HSE06@PBE run on ferroelectric orthorhombic zirconia finished: calculated energy band gap = 5.9 eV; vs lab value: ZrO2 (P21/c): band gap = 5.5 eV
HSE06@PBE run on HfPtS4 in P2/m, no. 10, biaxially strained by +1.6% in the (100) plane finished: calculated energy band gap = 1.2 eV
GGA-PBEsol run on gallium selenide, 2D form, uniaxial Δa/a0 = +1.6% at fixed transverse dimensions, with a the shortest lattice vector finished: calculated energy band gap = 1.9 eV
GGA-PBE run on GeSi5C5Sn in Pm, no. 6 finished: calculated energy band gap = 0.0 eV
HSE06 hybrid DFT run on zinc-blende copper(I) iodide, external pressure of 8 GPa finished: calculated energy band gap = 3.0 eV; vs lab value: CuI (F-43m) at ambient pressure: band gap = 2.95 eV
r2SCAN meta-GGA run on TiCrCSi in R3m, no. 160, lattice parameters set to TiMoCSi values finished: calculated energy band gap = 0.0 eV
r2SCAN+D3(BJ) run on Li4Cd2PbSn in R-3m, no. 166 finished: calculated energy band gap = 0.0 eV
GGA-PBEsol run on Na2HgGeO4 in Pmm2, no. 25, external pressure of 3 GPa finished: calculated energy band gap = 0.0 eV